First-principles data

Compound  Symmetry  System  Theory  Remark  Result  lab value
Sr2Au2PAs  No. 187  -  MACE-MPA-0 (machine-learned potential)  -  formation energy from the elements -0.92 eV per atom  -
ScAg2SbS4  No. 10  -  DFT (PBEsol)  -  Im(ñ) at 193 nm 1.872  -
PtCoO2  No. 166  +3% [0001] uniaxial strain, lateral dimensions fixed  DFT (PBEsol)  -  DOS within ~0.2 eV of E_F 0.296 states/eV per atom; average Fermi velocity 4.436 10⁵ m/s; energy relative to the unstrained structure 17.36 meV per atom; uniaxial tensile stress (negative in compression) 17.85 GPa  -
BaSrScRuO6  No. 216  -  DFT (PBEsol)  not the ground state; without LO-TO splitting  highest Γ-point phonon frequency 785 cm-1  -
Ba4Zn2N2AsP  No. 6  -  PBEsol+D3(BJ)  doubtful: it includes the strain energy of another functional's geometry  formation energy from the elements -0.94 eV per atom  -
TaSe5  Cmcm  -  r2SCAN+D3(BJ)-ATM  -  DOS within ~0.4 eV of E_F 0.332 states/eV per atom  -
TaMoW2Co8  No. 156  -  PET-OMat-S (machine-learned potential)  -  atomic volume 12.2 A^3/atom  -
CePt4In  No. 216  (001)-plane biaxial strain: -2%  rev-vdW-DF2  doubtful: the average over energy may be far from the value at the Fermi level itself, and can even change the other way  DOS within ~0.2 eV of E_F 0.948 states/eV per atom  -
FeRh2Al3  No. 123  -  WC  -  DOS within ~0.2 eV of E_F 0.529 states/eV per atom  -
Li3SbTe4  No. 65  -  PET-MAD-S 1.6 (machine-learned potential)  -  Hill-averaged shear modulus G_H 19.76 GPa; Young's modulus (Voigt–Reuss–Hill average) 50.03 GPa; Poisson's ratio from the Hill-averaged bulk and shear moduli 0.266; isotropic aggregate V_P 3.417 km s⁻¹; transverse wave speed c_T in a polycrystalline solid 1.931 km s⁻¹; Debye characteristic temperature from elastic data 217.0 K  -
wurtzite MgSe  -  -  hybrid DFT (HSE06)  -  a-axis lattice constant 4.223 Å; c-axis lattice parameter 6.806 Å; calculated density 3.263 g/cm³; average nearest-neighbour interatomic distance 2.573 Å; shortest Se–neighbor distance in the first coordination shell 2.573 Å; distance from Se to its farthest first-shell neighbor 2.580 Å  a = 4.145, c = 6.723 Å (hexagonal); MgSe (rock salt, Fm-3m): density = 4.21 g/cm³
AuInSn4  I-4m2  on the lattice of AuAgSn4  DFT (PBEsol)  -  DOS within ~0.2 eV of E_F 0.512 states/eV per atom  -
Sc3GeN  Pm-3m  -  hybrid DFT (HSE06)  -  formation energy from the elements -1.24 eV per atom  -
HfNi2Si2  No. 139  +1.5% [100] uniaxial strain, lateral dimensions fixed  PET-OMat-S (machine-learned potential)  -  energy relative to the unstrained structure 2.194 meV per atom; uniaxial tensile stress (negative in compression) 3.393 GPa  -
Ti2Zr2O  No. 123  -  BEEF-vdW  -  compression modulus 136 GPa  -
C2N2O2Se  No. 62  at 1 GPa  PET-MAD-S 1.6+D3(BJ) (machine-learned potential)  -  atomic volume 14.3 A^3/atom  -
Cu2In3Bi2  No. 12  in the Cu2In3Sn2 lattice  optPBE-vdW  -  DOS within ~0.2 eV of E_F 0.357 states/eV per atom  -
CO2  No. 136  -  DFT (LDA)  -  atomic volume 12.3 A^3/atom  CO2 (Pa-3): volume = 14.82 Å³/atom (150 K, diffraction)
LaHgPb  No. 186  -  hybrid DFT (HSE06)  without LO-TO splitting  highest Γ-point phonon frequency 129 cm-1  -
MoZrTi2O8  No. 89  -  DFT (r2SCAN)  -  maximum site-projected spin moment 1.659 μB; optical transition energy (median) 6.293 eV  -
α-PbO2-type SnO2  No. 60  +1.2% axial strain in the [001] direction  DFT (r2SCAN)  -  optical transition energy (median) 9.537 eV; energy relative to the unstrained structure 1.185 meV per atom; uniaxial tensile stress (negative in compression) 2.905 GPa  -
MgCu2GeSe4  No. 121  -  PET-MAD-S 1.6 (machine-learned potential)  -  elastic constant C44 32.23 GPa; Poisson's ratio from the Hill-averaged bulk and shear moduli 0.333; isotropic aggregate V_P 4.242 km s⁻¹; transverse wave speed c_T in a polycrystalline solid 2.121 km s⁻¹; Debye characteristic temperature from elastic data 250.2 K  -
CdSe  No. 136  (100)-plane biaxial strain: +4.5%  PBE0  -  computed E_g 1.86 eV  unstrained CdSe (phase not stated): band gap = 1.74 eV (bulk material)
PdPtLiZn  I4/mmm  on the lattice of PdPtAuZn  DFT (r2SCAN)  -  average nearest-neighbour interatomic distance 2.677 Å; average nearest-neighbor distance at the 12-coordinate Li site 2.844 Å  -
SiSe  No. 36  -  r2SCAN+rVV10  doubtful: two programs disagree under rev-vdW-DF2  b lattice parameter 14.04 Å  -
C6H12AgN2O8  P-1  +2.4% biaxial strain in the (001) plane  r2SCAN+D3(BJ)  -  a-axis lattice constant 4.775 Å; b lattice parameter 6.582 Å; c-axis lattice parameter 8.861 Å; calculated density 2.160 g/cm³; average nearest-neighbour interatomic distance 1.155 Å; shortest N–neighbor distance in the first coordination shell 1.287 Å  -
KB2SbO6  R-3  -  DFT (PBEsol)  -  Hill-averaged shear modulus G_H 36.36 GPa; Young's modulus (Voigt–Reuss–Hill average) 91.15 GPa; elastic constant C11 186.1 GPa; elastic constant C12 35.45 GPa; elastic constant C13 35.37 GPa  -
ZrGe3O8  No. 12  -  rigid-ion Morse (force field)  -  atomic volume 10.2 A^3/atom  -
Ti3TaMn4  No. 12  -  vdW-DF3-opt1  doubtful: it includes the strain energy of another functional's geometry  energy per atom referenced to the Pmmm atomic arrangement -2.707 meV per atom  -
LaWO4  No. 65  -  DFT (LDA)  doubtful: it includes the strain energy of another functional's geometry  formation energy from the elements -2.81 eV per atom  -
CsInBiH  No. 156  (0001)-plane biaxial strain: +2%  MS-PBEl  -  reflectivity R(λ = 589 nm) 36.47 %; index of refraction at 589 nm 3.475; Im(ñ) at 589 nm 1.362; index of refraction at 193 nm 0.617; Im(ñ) at 193 nm 1.367  -
Ti5Mg2  No. 12  +0.75% axial strain in the [010] direction  EAM (force field)  -  atomic volume 19.1 A^3/atom  -